Computed values

compound  symmetry  case  theory  result  experiment
Zr2Ir4SnSi  Amm2  1 + 1 superlattice  r²SCAN  ρ 13.44 g/cm³; average nearest-neighbor distance 2.613 Å; cell length a 7.249 Å; b-axis length 3.437 Å; unit-cell parameter c 10.89 Å; average nearest-neighbor distance around Si (CN = 9) 2.678 Å  -
hexagonal B2C2LiNa  P-6m2, hexagonal  (2,2) superlattice  r²SCAN  ρ 2.461 g/cm³; average nearest-neighbor distance 1.899 Å; cell length a 2.774 Å; unit-cell parameter c 15.30 Å; average nearest-neighbor distance around Li (CN = 12) 2.368 Å; average nearest-neighbor distance around Na (CN = 12) 2.626 Å  -
tetragonal AgCuFe2Pd4  P4/mmm, tetragonal  (1,1) superlattice  PBEsol  ρ 10.70 g/cm³; average nearest-neighbor distance 2.621 Å; cell length a 2.746 Å; unit-cell parameter c 14.59 Å; average nearest-neighbor distance around Cu (CN = 12) 2.659 Å; average nearest-neighbor distance around Ag (CN = 12) 2.808 Å  -
tetragonal Al3CoMoRh  P4/mmm, tetragonal  (1,1) superlattice  r²SCAN  ρ 7.083 g/cm³; average nearest-neighbor distance 2.541 Å; cell length a 4.071 Å; unit-cell parameter c 9.581 Å; average nearest-neighbor distance around Rh (CN = 8) 2.507 Å; average nearest-neighbor distance around Co (CN = 8) 2.507 Å  -
orthorhombic Cu3Ni3Rh2  Pmmn, orthorhombic  (2,2) superlattice  PBEsol  ρ 10.20 g/cm³; average nearest-neighbor distance 2.508 Å; cell length a 3.594 Å; b-axis length 7.178 Å; unit-cell parameter c 7.224 Å; average nearest-neighbor distance around Ni (CN = 12) 2.529 Å  -
rhombohedral SSeTa  R-3m, rhombohedral  (4,4) superlattice  r2SCAN+D3(BJ)  ρ 7.671 g/cm³; average nearest-neighbor distance 2.528 Å; cell length a 3.420 Å; unit-cell parameter c 74.88 Å; average nearest-neighbor distance around Se (CN = 3) 2.581 Å; average nearest-neighbor distance around S (CN = 3) 2.477 Å  -
monoclinic AlGa2Ir2LaY  Cm, monoclinic  (2,2) superlattice  r²SCAN  ρ 9.310 g/cm³; average nearest-neighbor distance 2.681 Å; cell length a 10.37 Å; b-axis length 4.144 Å; unit-cell parameter c 13.56 Å; lattice angle β of the conventional cell 107.6 degrees  -
tetragonal GeNi2SiZr  I4mm, tetragonal  (1,1) superlattice  r²SCAN  ρ 7.292 g/cm³; average nearest-neighbor distance 2.391 Å; cell length a 3.790 Å; unit-cell parameter c 9.809 Å; average nearest-neighbor distance around Si (CN = 5) 2.262 Å; average nearest-neighbor distance around Ge (CN = 5) 2.334 Å  -
orthorhombic C2Ru  Pmmn, orthorhombic  -  r²SCAN  ρ 7.295 g/cm³; average nearest-neighbor distance 1.691 Å; cell length a 2.547 Å; b-axis length 4.303 Å; unit-cell parameter c 5.196 Å; average nearest-neighbor distance around C (CN = 3) 1.473 Å  -
BaSrAt4  P-3m1  1 + 1 superlattice  HSE06+D3  ρ 5.564 g/cm³; average nearest-neighbor distance 3.460 Å; cell length a 5.005 Å; unit-cell parameter c 14.65 Å; average nearest-neighbor distance around Sr (CN = 6) 3.410 Å; average nearest-neighbor distance around Ba (CN = 6) 3.510 Å  -
tetragonal CoZn3  I4/mmm, tetragonal  -  PBEsol  ρ 8.607 g/cm³; average nearest-neighbor distance 2.523 Å; cell length a 3.569 Å; unit-cell parameter c 7.729 Å; average nearest-neighbor distance around Zn (CN = 12) 2.594 Å  -
rhombohedral BaHgO2  R-3m, rhombohedral  -  r²SCAN  ρ 6.420 g/cm³; average nearest-neighbor distance 2.161 Å; cell length a 4.122 Å; unit-cell parameter c 19.50 Å  a = 4.099, c = 19.355 Å (powder, diffraction)
hexagonal AgAu3Cu3In  P-6m2, hexagonal  (1,1) superlattice  r²SCAN  ρ 13.07 g/cm³; average nearest-neighbor distance 2.772 Å; cell length a 5.739 Å; unit-cell parameter c 4.471 Å; average nearest-neighbor distance around Cu (CN = 12) 2.822 Å; average nearest-neighbor distance around Au (CN = 12) 2.824 Å  -
monoclinic Co2Fe2IrNi  P2, monoclinic  (1,1) superlattice  PBEsol  ρ 11.84 g/cm³; average nearest-neighbor distance 2.496 Å; cell length a 4.338 Å; b-axis length 7.539 Å; unit-cell parameter c 4.358 Å; lattice angle β of the conventional cell 109.0 degrees  -
HfTaTeSSe2  Pm  2 + 2 superlattice  r2SCAN+rVV10  ρ 7.805 g/cm³; average nearest-neighbor distance 2.605 Å; cell length a 6.287 Å; b-axis length 3.620 Å; unit-cell parameter c 25.32 Å; lattice angle β of the conventional cell 90.05 degrees  -
Cd5Y  Cmmm  -  r²SCAN  ρ 7.908 g/cm³; average nearest-neighbor distance 3.067 Å; cell length a 4.549 Å; b-axis length 12.86 Å; unit-cell parameter c 4.674 Å; average nearest-neighbor distance around Cd (CN = 12) 3.181 Å  -